Computed values

| Formula | Symmetry | Case | observed | Functional | Remark | Result |
|---|---|---|---|---|---|---|
| Al₄GeO₈ | C2/m, no. 12 | (001) surface plane, 7.6 Å thick | - | DFT-r2SCAN | doubtful: it includes the strain energy of another functional's geometry | surface energy per unit area 1.61 J/m2 |
| MoN | P63/mmc | - | - | DFT-PBE | - | length of lattice vector a 2.857 angstrom; c-axis lattice parameter 11.40 angstrom |
| wurtzite GaP | P63mc | (10-10) surface, 13.4 Å film | GaP (F-43m): ionisation energy 5.86 eV | DFT-PBE | - | ionization energy 5.23 eV |
| Ag | Fm-3m | Cu substituting for Ag, 1 in 27 | - | DFT-r2SCAN | - | ΔE_sub 0.42 eV |
| PbO-type iron telluride | - | 2D sheet, 3-layer slab | - | PBE+D3(BJ) | - | net magnetic moment μ 1.01 μB/atom |
| TiSn₃S₄Te₂Se₂ | C2/m, no. 12 | - | - | PET-OMAD-S (machine-learned potential) | - | G_H 17.44 GPa; aggregate Young's modulus Y (VRH) 45.26 GPa; maximum phonon frequency at Γ (simulation cell) 310.1 1/cm; ΔE_mix vs. C2/m TiSn₃S₄Te₄ and C2/m TiSn₃S₄Se₄ -3.530 meV per atom; Voigt-Reuss-Hill Poisson ratio ν_VRH 0.298; polycrystalline longitudinal elastic wave velocity v_l 3.410 km/s |
| ordered Hf₀.₅Zr₀.₅N | P6̄m2, no. 187 | - | - | DFT-PBEsol | - | length of lattice vector a 3.142 angstrom; c-axis lattice parameter 5.414 angstrom |
| wurtzite zinc sulfide | P6₃mc, no. 186 | - | band gap 3.91 eV (2H, 2 K, gap at Gamma) | DFT (LDA) | - | theoretical bandgap energy 1.82 eV |
| InAlAsSb | P3m1, no. 156 | - | - | DFT-PBEsol | - | theoretical gap between the highest occupied and lowest unoccupied levels 0.000 eV |
| ThCr2Si2-type BaCo₂As₂ | - | Zn_{Co} center, 25% Zn substitution | - | DFT (LDA) | - | DOS near E_F (about ±0.4 eV) 0.871 states/eV per atom; near-E_F spin polarization -4.52 %; cell spin magnetic moment 1.385 μB; largest atomic spin magnetic moment 0.485 μB |
| Hf4PtCd | - | (100) film, about 12 Å thick ({001} on the underlying tetragonal axes) | - | PW91 | - | DOS near E_F (about ±0.2 eV) 1.258 states/eV per atom |
| CoFe | Cmmm, no. 65 | - | CoFe (Pm-3m): volume 11.66 Å³/atom (diffraction) | DFT-PBE | - | mean atomic volume 11.4 Å³ per atom |
| Nb₅VAs₂ | P4̄m2, no. 115 | - | - | PET-OMAD-S (machine-learned potential) | - | G_H 79.65 GPa; aggregate Young's modulus Y (VRH) 206.4 GPa; maximum phonon frequency at Γ (simulation cell) 267.4 1/cm; ΔE_mix vs. Pm3̄n V₃As and Pm3̄n Nb₃As 33.70 meV per atom |
| Pb3SiSn4 | Cm | - | - | PET-OMat-S (machine-learned potential) | - | mean atomic volume 37.0 Å³ per atom |
| WGeSi | P4/mmm | (110) surface, 9.2 Å film | - | DFT-PBE | - | WF 4.41 eV |
| TiAuAg2 | P4/mmm | (110) surface, 4.8 Å film | - | EAM (force field) | - | surface energy per unit area 0.90 J/m2 |
| SnGeS2Se2 | Pm | Bi substituting for Ge, 1 in 4 | - | DFT (LDA) | - | theoretical maximum bandgap in the neighbourhood of the Fermi energy 0.294 eV; theoretical gap between the highest occupied and lowest unoccupied levels 0.000 eV |
| Mg₄SnSiO₈ | F4̄3m, no. 216 | - | - | vdW-DF-cx | - | mean atomic volume 10.7 Å³ per atom |
| In₂Al₃As₄Sb | R3m, no. 160 | (112̄0) surface plane, 6.3 Å thick | - | DFT-PBEsol | - | surface energy per unit area 0.65 J/m2 |
| ordered WS₀.₅Se₁.₅ | Pmn2₁, no. 31 | S_{W}⁰ center (next to 6 Se), simulation box of 24 atoms | - | PBE+D3(BJ) | - | avg. 1NN radial relaxation around the defect (+ outward, − inward) 0.150 angstrom; displacement d_max of the most displaced host atom 0.552 angstrom |
| BiSbTe₃ | R3m, no. 160 | - | - | PBE+D3(BJ) | - | length of lattice vector a 4.323 angstrom; c-axis lattice parameter 29.97 angstrom; mass density 7.330 g/cc; average nearest-neighbor distance 3.058 angstrom; average interlayer spacing 9.989 angstrom |
| 2H-tungsten ditelluride | - | W_{Te}⁰ center, +2.4% biaxial (0001) strain, 24-atom supercell, W-rich conditions | - | DFT-PBE | doubtful: it includes the strain energy of another functional's geometry | E_f 4.35 eV |
| Sc₂TiSiO₇ | Cm, no. 8 | (010) surface plane, 13.0 Å thick | - | WC | - | ionization energy 6.27 eV |
| carbon | - | 2D sheet | - | PBEsol+D3 | - | WF 4.31 eV |